DFT results

Calculations on ordered In0.5Ga0.5N (P3m1) with PBE0@PBE yield a calculated bandgap of 2.0 eV. When In0.5Ga0.5N (alloy, wurtzite, P63mc) is measured, the band gap is 1.75 eV (film, 295 K, optical absorption).
With LDA, we obtain for ScB2Sb3 (P-6m2) a density of electronic states g(E) within roughly 0.4 eV on either side of the Fermi level of 0.498 states/eV per atom.
With PBEsol, we obtain for the rubidium titanium platinum bromide Rb4TiPtBr12 (P-3m1) (+0.8% biaxial strain in the (0001) plane) a ΔE vs. the undeformed cell of 0.371 meV/atom and an average of the two in-plane principal stresses (tension taken as positive) of 0.286 GPa.
Calculations on O3-NaCoO2 (R-3m) with LAK yield an average volume per atom of 10 Å^3/atom.
With LDA, we obtain for the manganese tin titanium oxide Mn2SnTiO6 (R3) an average volume per atom of 11 Å^3/atom.
Calculations on tetragonal OSn (+0.8% uniaxial strain along [001]) with PBE+D3(BJ) yield an average volume per atom of 18 Å^3/atom. In experiments on unstrained OSn (P4/nmm), the volume is 17.46 Å³/atom (diffraction).
Calculations on WAl intermetallic (Cmmm) with LAK yield a calculated bandgap of 0.0 eV.
Calculations on hcp Ir (at 10 GPa) with LDA yield a lowest optical phonon frequency at Γ (imaginary shown as negative) of 135.4 cm-1.